Computed values

SnS in P2_1/m by DFT-r2SCAN -> calculated largest energy gap near the Fermi level 0.426 eV, calculated HOMO-LUMO energy gap ΔEHL 0.426 eV [experiment: SnS (Pnma): band gap = 1.09 eV]
polar orthorhombic ZrO2, In dopant on a Zr site (In(Zr)), on 1 of 8 sublattice sites by DD-RSH-CAM (remark: doubtful: the result may owe much to the strain of another method's geometry) -> calculated largest energy gap near the Fermi level 4.385 eV, calculated HOMO-LUMO energy gap ΔEHL 1.882 eV, maximum local spin moment 0.776 Bohr magnetons [experiment: undoped ZrO2 (phase not stated): band gap = 5.8 eV (indirect)]
SrUSe2O8 in P-1 by DFT-HSE06 -> calculated largest energy gap near the Fermi level 3.835 eV, calculated HOMO-LUMO energy gap ΔEHL 3.835 eV
WSrF5 in C2/c by r²SCAN+D3(BJ)-ATM (remark: doubtful: the cells may be in different spin or electronic states, so their differences needn't come from the stated change) -> calculated largest energy gap near the Fermi level 0.255 eV
HfAsO4F in C2/m, neutral F vacancy, 28-atom cell by DFT-HSE06 -> calculated largest energy gap near the Fermi level 3.024 eV, calculated HOMO-LUMO energy gap ΔEHL 2.041 eV, net magnetic moment of the simulation cell (spin only) 1 Bohr magnetons, maximum local spin moment 0.174 Bohr magnetons
Sn2Ge3SiN8 in R3m, neutral Sn on the Ge site (Sn(Ge)), supercell of 28 atoms by HISS -> calculated largest energy gap near the Fermi level 3.318 eV, calculated HOMO-LUMO energy gap ΔEHL 3.318 eV
alpha-MoNiO4 in C2/m by GW (G₀W₀@r²SCAN) -> calculated largest energy gap near the Fermi level 3.754 eV, calculated HOMO-LUMO energy gap ΔEHL 3.754 eV [experiment: band gap = 2.35 eV (monoclinic alpha-MoNiO4, powder, UV-Vis absorption)]
Mg3CdZn2S6 in R3m, P substituting for S (site 5 of 6), 1 in 18 by DFT-HSE06 -> calculated largest energy gap near the Fermi level 2.313 eV, calculated HOMO-LUMO energy gap ΔEHL 0.000 eV
SnSr2F8 in C2/m, Nb dopant on a Sn site (Nb(Sn)), on 1 of 4 sublattice sites by DFT-r2SCAN -> calculated largest energy gap near the Fermi level 3.989 eV, calculated HOMO-LUMO energy gap ΔEHL 1.140 eV
CdHgS2 in Pna21 by N12-SX -> calculated largest energy gap near the Fermi level 1.421 eV, calculated HOMO-LUMO energy gap ΔEHL 1.421 eV
LuH2O2Cl in P2_1/m by DFT-HSE06 -> calculated largest energy gap near the Fermi level 6.408 eV, calculated HOMO-LUMO energy gap ΔEHL 6.408 eV
Ca3MgO4 in Pmmm, N substituting for O (site 2 of 3), 1 in 16 by DFT-HSE06 (remark: doubtful) -> calculated largest energy gap near the Fermi level 2.364 eV
Al3In4P2As5 in Cm by MS-PBEl -> calculated largest energy gap near the Fermi level 0.783 eV, calculated HOMO-LUMO energy gap ΔEHL 0.783 eV
Mg2SiO4 in I4_1/amd, Nb dopant on a Mg site (Nb(Mg)), on 1 of 8 sublattice sites by DFT-r2SCAN -> calculated largest energy gap near the Fermi level 2.973 eV, calculated HOMO-LUMO energy gap ΔEHL 0.638 eV [experiment: undoped Mg2SiO4 (forsterite, Pnma): band gap = 8.8 eV (298 K, approximate value)]
MgNaSb in P4/nmm by DFT-HSE06 -> calculated largest energy gap near the Fermi level 1.592 eV, calculated HOMO-LUMO energy gap ΔEHL 1.592 eV
InAl5P2As4 in P1 by DD-RSH-CAM -> calculated largest energy gap near the Fermi level 2.415 eV, calculated HOMO-LUMO energy gap ΔEHL 2.415 eV